## YAg2Al2 in I4/mmm
r²SCAN results
volume: 20 Å3/atom

## NaCrHfTe4 in Cm, ferromagnetic order
GGA-PBEsol results
volume: 30 Å3/atom

## Y3InS6 in Cmc21, -2.25% uniaxial strain along [100]
HSE results
volume: 23 Å3/atom

## InAl3P2As2 in R3m
r²SCAN results
volume: 23 Å3/atom

## ZnBAsO5 in P3121
HSE results
volume: 10 Å3/atom

## C8H20AuF6N4P in C2/m, pressurized to 4 GPa
r²SCAN+D3(BJ) results
volume: 8 Å3/atom
measured: C8H20AuF6N4P (C2/m) at ambient pressure: volume = 9.40 Å³/atom (90 K, diffraction)

## BiNi2GaO6 in R3, (11-20) plane strained biaxially by -3.6%
MACE-MPA-0 (machine-learned potential) results
volume: 11 Å3/atom

## LiNbRhIn in F-43m
r²SCAN0 results
volume: 15 Å3/atom

## HfNbCoGe2 in C2/m, (001) plane strained biaxially by +1%
GGA-PBEsol results
volume: 16 Å3/atom

## ScAgLiAl in F-43m
BLYP results
volume: 18 Å3/atom

## Zr3Sb in I-4
GGA-PBEsol results
volume: 22 Å3/atom

## moganite (SiO2) in C2/c, (010) plane strained biaxially by -1.6%
MACE-MPA-0 (machine-learned potential) results
volume: 13 Å3/atom
measured: unstrained SiO2 (C2/c): volume = 12.67 Å³/atom (298 K, diffraction)

## ScPtCo2 in P4/mmm, parallel spin configuration
LDA results
volume: 13 Å3/atom

## Zn2LaAuTe4 in P2/m, pressurized to 4 GPa
GGA-PBEsol results
remark: doubtful: the cells may differ in a second way, such as a distortion that only some of them made, so their differences needn't come from the stated change
volume: 25 Å3/atom

## PbO2 in Pnma, (010) plane strained biaxially by -1.5%
GGA-PBEsol results
volume: 13 Å3/atom
measured: unstrained PbO2 (P42/mnm): volume = 13.88 Å³/atom (diffraction)

## Y4Hf3Ge3O18 in Cm
MACE-MPA-0 (machine-learned potential) results
volume: 13 Å3/atom

## Co2CrS4 in I-42m
rev-vdW-DF2 results
volume: 18 Å3/atom

## FeTl3 in P42/mnm
r²SCAN results
volume: 25 Å3/atom

## InSc3N3Sb in P3m1
rev-vdW-DF2 results
volume: 19 Å3/atom

## BaPbHf2O6 in Fm-3m
SevenNet-l3i5 (machine-learned potential) results
volume: 15 Å3/atom

## HfTiNi2Cu2In2 in I-4
r²SCAN results
volume: 16 Å3/atom

## Ge6Se5Te in C2/m, +1% uniaxial strain along [010]
r²SCAN results
volume: 24 Å3/atom

## CdPb4Se5 in I4/mmm, (110) plane strained biaxially by +2%
r²SCAN results
volume: 29 Å3/atom

## Cr4IrRhSi2 in P-4m2
GGA-PBEsol results
remark: doubtful
volume: 12 Å3/atom

## Li2TeF6 in P312
SevenNet-0 (machine-learned potential) results
volume: 13 Å3/atom

## Be3PbS4 in P-43m
HSE results
volume: 19 Å3/atom

## AuCu2Al in P4/mmm
SCAN+rVV10 results
volume: 13 Å3/atom

## SiSe2 in P-3m1, -3% uniaxial strain along [11-20]
rev-vdW-DF2 results
volume: 21 Å3/atom
measured: unstrained SiSe2 (Ibam): volume = 28.25 Å³/atom (diffraction)

## MgCrMn2B4 in Pmmm
OFR2 results
volume: 9 Å3/atom

## Nb2MoWS8 in Pmm2
rVV10 results
volume: 19 Å3/atom

## Cu4CdSi2S7 in C2
MACE-MPA-0 (machine-learned potential) results
volume: 19 Å3/atom

## AlB3N4 in R3m
GGA-PBEsol results
volume: 7 Å3/atom